DFT results

- CdCoO2 [P4/mmm, no. 123]: CHGNet 0.3.0 (machine-learned potential) (remark: not the ground state) stiffness matrix element C44 38.60 GPa, VRH Poisson's ratio 0.394, polycrystalline longitudinal elastic wave velocity v_l 5.487 km s⁻¹, speed of sound (shear waves, polycrystal) 2.297 km s⁻¹, elastic Debye temperature θ_D 339.5 K
- RuCo2NiSi8 [C2/m, no. 12]: GFN1-xTB (tight binding) volume 14.6 Å3/atom
- LiRhIn2 [Fm-3m, no. 225]: PET-OMat-S (machine-learned potential) shear modulus (VRH average) 31.15 GPa, VRH Young's modulus 83.38 GPa, stiffness matrix element C11 101.5 GPa, stiffness matrix element C12 78.08 GPa, stiffness matrix element C44 58.50 GPa, VRH Poisson's ratio 0.338
- FeCoSn2 [P6/mmm, no. 191]: DFT-LDA net magnetization 0.37 μB per atom
- Co6Pd [C2/m, no. 12], -1.2% biaxial strain in the (001) plane: MEAM (force field) volume 11.6 Å3/atom
- Ba2SnTiO6 [P4/mmm, no. 123], -0.5% biaxial strain in the (110) plane: rigid-ion Morse (force field) volume 13.3 Å3/atom
- cubic Laves phase lanthanum dialuminide [Fd-3m, no. 227], at 4.5 GPa: DFT (r2SCAN) calculated E_g 0.00 eV; vs experimental value: LaAl2 (Fd-3m) at ambient pressure: band gap = 0 eV (a metal, no gap)
- Hf3Mo2CrN6 [P3m1]: hybrid DFT (HSE06) (remark: not the ground state) net magnetization 0.19 μB per atom